As measured, unstrained PtS (P42/mmc) has a volume of 18.36 Å³/atom (diffraction). At the GFN1-xTB (tight binding) level, cooperite (platinum(II) sulfide) (+1% uniaxial strain along [001]) (remark: doubtful: it relaxed to a cell whose proportions differ from the given one's by over 8%) shows a volume per atom of 18.6 Å³ per atom.

At the PET-OMAD-S (machine-learned potential) level, GaInP2 [P-4m2] shows a volume per atom of 22.7 Å³ per atom.

According to LDA, sodium azide [R-3m] has a volume per atom of 13.3 Å³ per atom.

When ZnO (P63mc) is measured, the volume is 11.90 Å³/atom (293 K, diffraction). According to PET-MAD-S 1.6+D3(BJ) (machine-learned potential), ZnO [F-43m] has a volume per atom of 11.7 Å³ per atom.

According to PBE, BAlP2 [P-4m2] has a volume per atom of 16.1 Å³ per atom.

Experiment gives TaN (P-6m2) a volume of 10.78 Å³/atom (diffraction). At the PBE level, theta-tantalum nitride [P-6m2] shows a volume per atom of 10.9 Å³ per atom.

According to PBEsol, Zr2NbCN2 [P3m1] has a volume per atom of 11.6 Å³ per atom.

In experiments on RbLiS (P4/nmm), the volume is 23.67 Å³/atom (diffraction). According to PET-OMAD-S (machine-learned potential), RbLiS [P4/nmm] has a volume per atom of 22.9 Å³ per atom.